First-principles data

* trigonal SnCdPbSe3 [P3m1, trigonal]: MVS computed smallest direct gap 0.706 eV
* orthorhombic Bi2SiO5 [Cmc21, orthorhombic], -1.5% (100) biaxial strain: vdW-DF3-opt1 computed smallest direct gap 2.932 eV
* trigonal SrSbPO6 [P312, trigonal], fixed SrSbAsO6 cell: DFT-HSE06 computed smallest direct gap 4.816 eV
* rhombohedral Al5N2P3 [R3m, rhombohedral]: HISS computed smallest direct gap 1.169 eV
* CsAgMgTe2 [I-4m2], +3% uniaxial strain along [100]: PBEsol+D3 computed smallest direct gap 1.638 eV
* wolframite-type VInO4, +1.5% (100) biaxial strain: r²SCAN+SOC computed smallest direct gap 1.892 eV
* 4H-SnS2 [P63mc], +3% biaxial strain in the (0001) plane: HSE06+D3(BJ) computed smallest direct gap 2.163 eV; vs observed: unstrained SnS2 (CdI2 type (C6), P-3m1): smallest direct gap = 2.88 eV (direct transition, optical absorption)
* rhombohedral BTe [R3m, rhombohedral]: DD-r²SCANH computed smallest direct gap 3.312 eV
* wurtzite CdSe, -0.75% [11-20] uniaxial strain: DD-r²SCANH computed smallest direct gap 1.651 eV; vs observed: unstrained CdSe (α, P63mc): band gap = 1.74 eV (298 K)
* orthorhombic MgSiPAs [I212121, orthorhombic]: DFT (LDA) computed smallest direct gap 1.163 eV
* trigonal AlGaInN3 [P3m1, trigonal], under 10 GPa pressure: LMBJ computed smallest direct gap 1.942 eV
* Ba3BeN2O [P4/mmm]: B3LYP computed smallest direct gap 1.954 eV
* ε-FeSi [P213], +3% biaxial strain in the (001) plane: DFT-r2SCAN computed smallest direct gap 0.282 eV; vs observed: unstrained FeSi (cubic FeSi (B20), P213): smallest direct gap = 0.07 eV (single crystal, 7 K, spectroscopic ellipsometry)
* tetragonal ordered GaAs0.8Sb0.2 [I-4m2, tetragonal]: HSE12 computed smallest direct gap 1.303 eV
* Mg2Hg2Se3Te [R3m], on the lattice of Cd2Hg2Se3Te: N12-SX computed smallest direct gap 0.753 eV
* α-GaN, +2% (10-10) biaxial strain: DFT-r2SCAN computed smallest direct gap 2.002 eV; vs observed: unstrained GaN (P63mc): band gap = 3.45 eV (298 K, direct)
* monoclinic AuNa4IBrCl [P2/m, monoclinic], +0.8% [001] uniaxial strain: PBE0 computed smallest direct gap 3.511 eV
* orthorhombic Sb4Se3 [Pnma, orthorhombic], under 0.5 GPa pressure: mBJ computed smallest direct gap 1.355 eV
* orthorhombic BiNO2F6 [Cmmm, orthorhombic], under 1.5 GPa pressure: HSEsol computed smallest direct gap 5.253 eV
* triclinic ordered CdSi1.5Ge0.5O5 [P-1, triclinic]: DFT-HSE06 computed smallest direct gap 4.987 eV
* orthorhombic ordered Sc0.25Al0.75N [Amm2, orthorhombic], -2.4% strain along [010], no Poisson relaxation: DFT-HSE06 computed smallest direct gap 4.457 eV
* zinc blende ZnS [F-43m, cubic], +2% strain along [001], no Poisson relaxation: HISS computed smallest direct gap 3.794 eV; vs observed: unstrained ZnS (sphalerite, F-43m): band gap = 3.6 eV
* MgTiO3 [Pnma], on the lattice of MgSiO3: DFT-HSE06 computed smallest direct gap 4.197 eV; vs observed: unstrained MgTiO3 (R-3): band gap = 3.7 eV (298 K)
* trigonal Hf2N2S [P-3m1, trigonal]: DFT-HSE06 computed smallest direct gap 3.027 eV